First-principles data

Q: What does BEEF-vdW give for VLiTe2 in P6_3/mmc, #194 (under biaxial strain of +1% in the (0001) plane) (remark: doubtful: the result may have an error that comes from the set-up or the analysis; without LO-TO splitting)?
A: The highest zone-center phonon frequency is 283 cm⁻¹.

Q: What does r²SCAN give for Ag2CdGeS4 in I-42m (remark: without LO-TO splitting)?
A: The highest zone-center phonon frequency is 371 cm⁻¹.

Q: What does GGA-PBEsol give for AlPt4Ti in Cmmm, #65 (under biaxial strain of +3% in the (001) plane) (remark: without LO-TO splitting)?
A: The highest zone-center phonon frequency is 364 cm⁻¹.

Q: What does MACE-MPA-0 (machine-learned potential) give for NiFe2Mn in R-3m, #166 (remark: without LO-TO splitting)?
A: The highest zone-center phonon frequency is 237 cm⁻¹.

Q: What does GGA-PBEsol give for Ba2PtH4 in I4/mmm (on the lattice of Sr2PtH4) (remark: without LO-TO splitting)?
A: The highest zone-center phonon frequency is 1960 cm⁻¹.

Task: estimate the HSE result for FeSr2O2F2 in I4/mmm, #139 (uniaxial strain ∥ [110]: -2.4%) (remark: without LO-TO splitting).
Answer: highest zone-center phonon frequency 527 cm⁻¹

Task: estimate the HSE result for rocksalt BiSe (remark: without LO-TO splitting).
Answer: highest zone-center phonon frequency 97 cm⁻¹
Measurements on BiSe (P-3m1) find a highest zone-centre phonon of 156 cm⁻¹ (single crystal, Raman at room temperature).

Task: estimate the LDA result for AlZnMgCa in F-43m, #216 (external pressure of 4.5 GPa) (remark: without LO-TO splitting).
Answer: highest zone-center phonon frequency 295 cm⁻¹

Q: What does r²SCAN give for PbCdCu2S2Se2 in C2, #5 ([010], [100] shear strain component = +2.4%) (remark: without LO-TO splitting)?
A: The highest zone-center phonon frequency is 280 cm⁻¹.

Task: estimate the r²SCAN result for BAl2N3 in Cc, #9 (under biaxial strain of +2% in the (100) plane) (remark: without LO-TO splitting).
Answer: highest zone-center phonon frequency 845 cm⁻¹

Task: estimate the PET-OMAD-S (machine-learned potential) result for CdAg2GeS2Se2 in Fmm2, #42 (remark: without LO-TO splitting).
Answer: highest zone-center phonon frequency 337 cm⁻¹

Q: What does HSE give for HfZrV2Ge2 in I4mm (on the lattice of HfZrNb2Ge2) (remark: without LO-TO splitting)?
A: The highest zone-center phonon frequency is 265 cm⁻¹.

Task: estimate the GGA-PBEsol result for RbCrF6 in R-3 (-1.2% biaxial strain in the (0001) plane) (remark: without LO-TO splitting).
Answer: highest zone-center phonon frequency 653 cm⁻¹

Task: estimate the r²SCAN result for Al3In3P2Sb4 in P3m1, #156 (external pressure of 3 GPa) (remark: without LO-TO splitting).
Answer: highest zone-center phonon frequency 439 cm⁻¹

Q: What does r²SCAN give for Bi2OS2 in Ibam, #72 (remark: without LO-TO splitting)?
A: The highest zone-center phonon frequency is 445 cm⁻¹.

Task: estimate the rVV10 result for MoTiS2Te2 in P3m1, #156 (remark: without LO-TO splitting).
Answer: highest zone-center phonon frequency 374 cm⁻¹